Crystal & Symmetry & System & measured & Functional & Result \\
\hline
C$_{6}$H$_{2}$F$_{4}$ & No. 14 & at a pressure of 8 GPa & C6H2F4 (P21/c) at ambient pressure: volume = 11.81 Å³/atom (173 K, diffraction) & HSE06+D3(BJ) & volume 8.5 Å³ per atom \\
FOTb & No. 67 & - & - & WC & magnetic moment 0.00 μB per atom \\
C$_{4}$CrTi$_{3}$ & No. 166 & - & - & SCAN+rVV10 & density of states within about 0.2 eV of the Fermi level 0.316 states/eV per atom; spin polarisation near the Fermi level 51.39 %; largest spin moment on one atom 1.845 μB \\
SrMgAg4Sn2 & R-3m & - & - & SevenNet-l3i5 (machine-learned potential) & volume 22.5 Å³ per atom \\